Simulation summary

| crystal | space group | case | theory | remark | result | experiment |
|---|---|---|---|---|---|---|
| Au3InBi2 | C2/m | - | PBEsol | doubtful | density of states within about 0.4 eV of the Fermi level 0.323 states/eV per atom | - |
| MgYPt4Al2 | R-3m | (11-20) surface, 10.7 Å film | BEEF-vdW | doubtful: it includes the strain energy of another functional's geometry | surface energy 1.3 J/m² | - |
| orthorhombic Si1 Ti5(100) surface | Cmmm, #65 | 9.8 Å film | r2SCAN | - | calculated band gap 0.0 eV | - |
| Ba2AuSb | Fm-3m | (110) surface, 8.6 Å film | PBEsol | - | electron affinity 2.8 eV | - |
| lithium tungstate(IV) | - | - | HSE06 | - | shortest distance between two atoms 1.779 Å | - |
| tetragonal Ga1 Sc3 Zn2(110) surface | P4/mmm, #123 | 9.3 Å film | vdW-DF3-opt1 | - | density of states within about 0.2 eV of the Fermi level 1.128 states/eV per atom | - |
| monoclinic Mo4 V1(100) surface | C2/m, #12 | 6.3 Å film | MS-PBEl | - | density of states within about 0.2 eV of the Fermi level 0.842 states/eV per atom | - |
| monoclinic Mo2 Si3 Ta2 W1 | C2/c, #15 | neutral W-on-Ta antisite, 32-atom cell | v2-sregTM | - | density of states within about 0.4 eV of the Fermi level 0.496 states/eV per atom | - |
| rhombohedral Al3 Ga1 Mn3 O12 Y1 | R-3, #148 | - | PBEsol+DMFT | not the ground state | largest lasting moment of a d shell in the paramagnet 3.955 μB; largest instantaneous moment of a d shell 4.033 μB | - |
| tetragonal Ge1 Mg2 O8 Zn4 | I4/mmm, #139 | - | SCAN+rVV10 | - | calculated band gap 2.3 eV | - |
| Pt2CoNiAl6 | Pm | - | HSE06 | doubtful: it includes the strain energy of another functional's geometry | energy of formation -0.8 eV per atom | - |
| tetragonal Ge8 Si7 Sn1 | P-4m2, #115 | substitutional Pb on the Si site (site 3 of 4), 1 in 14 | HSE06 | - | calculated widest gap near the Fermi level 0.673 eV; calculated gap between filled and empty levels 0.673 eV | - |
| tetragonal Ba1 Ga1 Pt1 Sn2 | I4mm, #107 | substitutional Eu on the Ba site, 1 in 5 | LDA+U | - | density of states within about 0.4 eV of the Fermi level 0.355 states/eV per atom; spin polarisation near the Fermi level -0.13 %; net spin moment of the cell 7.021 μB; largest spin moment on one atom 6.755 μB | - |
| trigonal Cd2 Se1 Te1 | P3m1, #156 | substitutional S on the Te site, 1 in 9 | r²SCAN+rVV10 | - | calculated widest gap near the Fermi level 0.732 eV; calculated gap between filled and empty levels 0.732 eV | - |
| tetragonal Al3 Ru2 Zn1 | P4/mmm, #123 | substitutional Li on the Zn site, 1 in 4 | HSE06 | - | substitution energy -0.1 eV | - |
| tetragonal Mg3 Ru1 Sc2 | P4/mmm, #123 | substitutional Li on the Mg site (next to 12 Mg), 1 in 27 | PBEsol | - | density of states within about 0.4 eV of the Fermi level 0.471 states/eV per atom | - |
| tetragonal Ir1 V7 | I4/mmm, #139 | - | PBEsol | - | density of states within about 0.4 eV of the Fermi level 0.959 states/eV per atom | - |
| cubic Ag3 Na1 Te4 Ti1 | P-43m, #215 | substitutional Mg on the Ag site, 1 in 12 | MS1 | doubtful: it includes the strain energy of another functional's geometry | substitution energy -0.7 eV | - |
| triclinic O9 Y1 Zr4 | P1, #1 | - | PBEsol | - | density of states within about 0.4 eV of the Fermi level 0.294 states/eV per atom | - |
| monoclinic Ge1 S4 Se6 Sn4 | Cm, #8 | ultrathin sheet, 1 layer | LDA | - | ionization potential 6.3 eV | - |
| orthorhombic Pb4 Se5 Sr1(010) surface | Immm, #71 | 9.2 Å film | HSE06 | - | calculated smallest direct gap 1.680 eV | - |
| trigonal Al3 Ca3 Ge2 Zn1 | P31m, #157 | substitutional As on the Ge site, 1 in 6 | HSE06 | - | density of states within about 0.4 eV of the Fermi level 0.274 states/eV per atom | - |
| MgV2Cl6 | C2/m | sheet, 2 layers | r²SCAN+D3(BJ) | not the ground state | largest spin moment on one atom 2.624 μB | - |
| monoclinic iron(II) niobate(001) surface | C2/m, #12 | 11.9 Å film | PBEsol+DMFT | - | largest lasting moment of a d shell in the paramagnet 3.858 μB; largest instantaneous moment of a d shell 3.881 μB | - |
| monoclinic Co3 Ni4 Pt2 | C2/m, #12 | - | SevenNet-l3i5 (machine-learned potential) | without LO-TO splitting | top optical phonon 256 cm⁻¹ | - |
| HfTiNi2Ge4 | P4mm | - | GAM | - | density of states within about 0.4 eV of the Fermi level 0.673 states/eV per atom | - |
| epsilon-gallium selenide | - | substitutional Cr on the Ga site (site 1 of 2), 1 in 16 | HSE06+D3(BJ) | - | calculated widest gap near the Fermi level 0.613 eV; calculated gap between filled and empty levels 0.000 eV; net spin moment of the cell 3 μB; largest spin moment on one atom 3.483 μB | undoped GaSe (hexagonal layered, P-6m2): band gap = 2.01 eV (300 K, photoluminescence) |
| Cu2InBi2Se2O4 | I4/mmm | Ge substituting for In, 1 in 4 | HSE06 | doubtful: it includes the strain energy of another functional's geometry | substitution energy 0.6 eV | - |
| tetragonal Ag1 Ga2 Rh2 | P4/mbm, #127 | neutral vacant Ga site, 30-atom cell | PBEsol | - | density of states within about 0.4 eV of the Fermi level 0.448 states/eV per atom | - |
| triclinic C3 Ge2 Si2 Sn1 | P1, #1 | - | PET-MAD-S 1.6 (machine-learned potential) | - | transverse speed of sound in a polycrystal 4.065 km/s; elastic Debye temperature 552.3 K | - |
| hexagonal Cu6 Se2 Te1 Y6 | P-62m, #189 | - | r2SCAN | - | energy of formation -0.9 eV per atom | - |
| orthorhombic P1 Pd2 | Cmc2_1, #36 | substitutional Te on the P site (9-fold site), 8.33% Te | PBEsol | - | density of states within about 0.4 eV of the Fermi level 0.341 states/eV per atom | - |